scandium hafnium nitride (ScHf₆N₉) in P3̄1m was studied in r²SCAN, where its G-modulus equals 101 GPa and its modulus of elasticity equals 253 GPa. The (011̄1) surface of lithium strontium oxide (Li₂SrO₂) in P3̄m1 was studied in HSE06, as a correction to r2SCAN, where its HSE06 E_vac − E_VBM at the most stable surface equals 4.62 eV and its E_vac − E_C (HSE06) equals -1.18 eV. AlSr₂LiAs₂Se in P2/m was studied in r²SCAN, where its calculated band gap equals 1.20 eV. Within RPBE, the (0001) surface of Na₂Pd₂In intermetallic in P3̄m1 (remark: relaxed again to a volume 11% larger than its try's) is found to have a RPBE ΔE_ads(*O) of 0.36 eV, a RPBE-calculated adsorption energy E_ads for CO of -0.85 eV and a RPBE ΔΔE_ads (O − CO) of 1.21 eV. scheelite-type MoSrO₄ was studied in r2SCAN+rVV10, where its ΔH_f equals -2.81 eV per atom. Measurements on it find a formation enthalpy of -1549 kJ/mol, or -2.676 eV/atom (298 K, Kubaschewski's thermochemical tables). Within r²SCAN, W₄Ga intermetallic in Cmme is found to have a density of 16.82 g/cm³, a signed distance to the hull of all other phases (positive above) of 130 meV atom⁻¹, an energy of cohesion of 6.83 eV per atom and a DOS at the Fermi level of 0.51 per eV per atom. the MgSrSi₂O₆(110) surface in C2/c was studied in r²SCAN, where its γ_surf equals 0.96 J m⁻². Within r2SCAN with the RPA's correction, YAu₂ intermetallic in I4/mmm is found to have a mean formation energy of a set of vacancies (RPA-corrected) of 1.71 eV. Within GGA-PBEsol, lutetium aluminum boride (LuAl₂₃B₄₈) in R3̄m is found to have a magnetization M of 0.00 Bohr magnetons per atom. BaMo3Te3 in P63/m was studied in r2SCAN+rVV10, where its magnetization M equals 0.00 Bohr magnetons per atom. The (-131) surface of Lu8O11 in P-1 was studied in r²SCAN, where its ionization potential equals 3.01 eV. Hg3BeS4 in I-42m was studied in r²SCAN, where its G-modulus equals 22 GPa and its modulus of elasticity equals 60 GPa.